Calculated properties

[DFT-PBEsol] Zr4VC5 in R-3m, -0.75% biaxial strain in the (0001) plane: calculated bandgap energy = 0.00 eV
[PBE+D3(BJ)] I in Fmmm, at 2 GPa: calculated bandgap energy = 0.00 eV; vs experimental value: I (Cmce) at ambient pressure: band gap 1.3 eV
[mBJ] Pb2SnTiO6 in P4mm, No. 99: calculated bandgap energy = 2.24 eV
[DFT-PBE] ordered MnGa0.5Al0.5Sn in P4mm, No. 99, opposite spins on successive (110) layers: calculated bandgap energy = 0.00 eV
[DFT-PBEsol] Nb2AsP in P-6m2: calculated bandgap energy = 0.00 eV
[DFT-PBE] ordered Sn0.5Si0.125Ge0.375 in P3m1, No. 156: calculated bandgap energy = 0.00 eV
[DFT-PBE] MgLi2 in Fd-3m: calculated bandgap energy = 0.00 eV
[rev-vdW-DF2] TiNbRuAl in F-43m: calculated bandgap energy = 0.00 eV
[MS2] fcc Ir, at p = 20 GPa: calculated bandgap energy = 0.00 eV; vs experimental value: Ir (fcc, Fm-3m) at ambient pressure: band gap 0 eV (a metal, no gap)
[DFT-PBE] ordered Sc0.8Ga0.2N in R-3m, No. 166: calculated bandgap energy = 0.42 eV
[DFT (LDA)] Hf2ZrSe6 in P-3m1, +2.4% biaxial strain in the (0001) plane, other dimensions held: calculated bandgap energy = 0.25 eV
[DFT (LDA)] ordered Cs0.5Rb0.5BiF4 in P2/m, No. 10, +1% biaxial strain parallel to (010), zero out-of-plane strain: calculated bandgap energy = 4.43 eV
[DFT-r2SCAN] W3Ni2 in I4/mmm, No. 139: calculated bandgap energy = 0.00 eV
[RPBE] In2AuCl3 in P-3m1, No. 164, at p = 1.5 GPa: calculated bandgap energy = 1.07 eV
[DFT (LDA)] TaO2 in I41/amd, No. 141: calculated bandgap energy = 0.00 eV; vs experimental value: TaO2 (P42/mnm): band gap 0.3 eV (film, spectroscopic ellipsometry)
[PW91] CaCdO2 in P4/mmm, No. 123, cell parameters taken from CaCuO2: calculated bandgap energy = 0.00 eV; vs experimental value: unstrained Cd0.5Ca0.5O (alloy, Fm-3m): optical gap 2.83 eV
[PBEsol+D3] In2AlN3 in Cmc21, No. 36, under biaxial strain of +1.5% in the (100) plane: calculated bandgap energy = 0.55 eV
[HSE06@PBE] YInN2 in R-3m, No. 166: calculated bandgap energy = 2.49 eV
[DFT-r2SCAN] WRu in Cmmm, No. 65, cell parameters taken from WMo: calculated bandgap energy = 0.00 eV; vs experimental value: unstrained WRu (phase not stated): band gap 0 eV (a metal, no gap)
[DFT (LDA)] Tl3SbS3 in R3m, No. 160, ε = +2.25% along [11-20], all other strain components zero: calculated bandgap energy = 1.17 eV; vs experimental value: unstrained Tl3SbS3 (R3m): band gap 1.78 eV (optical spectroscopy)
[DFT-PBEsol] Ca2BiTaO6 in Pmm2, No. 25: calculated bandgap energy = 1.32 eV
[GW (G0W0 from PBE)] 2H-WSe2 in P63/mmc, +1% uniaxial strain along [11-20]: calculated bandgap energy = 1.15 eV; vs experimental value: unstrained WSe2 (P63/mmc): band gap 1.22 eV (indirect)
[DFT-PBEsol] CrMoN3F3 in Cm, No. 8: calculated bandgap energy = 0.00 eV
[PBEsol0] ordered CdSn0.5Ge0.5O3 in R3, No. 146: calculated bandgap energy = 3.22 eV
[HSE06@PBE] MgBr2, two-dimensional (2D) nanosheet: calculated bandgap energy = 6.07 eV
[DFT-HSE06] MgPb4Se2Te3 in I-4m2: calculated bandgap energy = 0.87 eV
[DFT-PBE] Bi3SbSe6, two-dimensional (2D) nanosheet: calculated bandgap energy = 0.74 eV
[DFT-HSE06] PTeSbSe2, two-dimensional (2D) nanosheet, cell parameters taken from PTeAsSe2: calculated bandgap energy = 0.70 eV
[DFT-HSE06] orthorhombic perovskite BaTiO3: calculated bandgap energy = 3.60 eV; vs experimental value: BaTiO3 (tetragonal perovskite): band gap 3.2 eV (approximate value)
[RPBE] WC-type VN in P-6m2, +1% uniaxial strain along [1-100]: calculated bandgap energy = 0.00 eV; vs experimental value: unstrained VN (NaCl type, Fm-3m): band gap 0 eV (a metal, no gap)
[HSE06@PBE] ordered W0.5Mo0.5Se1.75Te0.25 in Pm, No. 6: calculated bandgap energy = 1.31 eV
[WC] Sn5Zn2O7 in C2/m, No. 12: calculated bandgap energy = 0.41 eV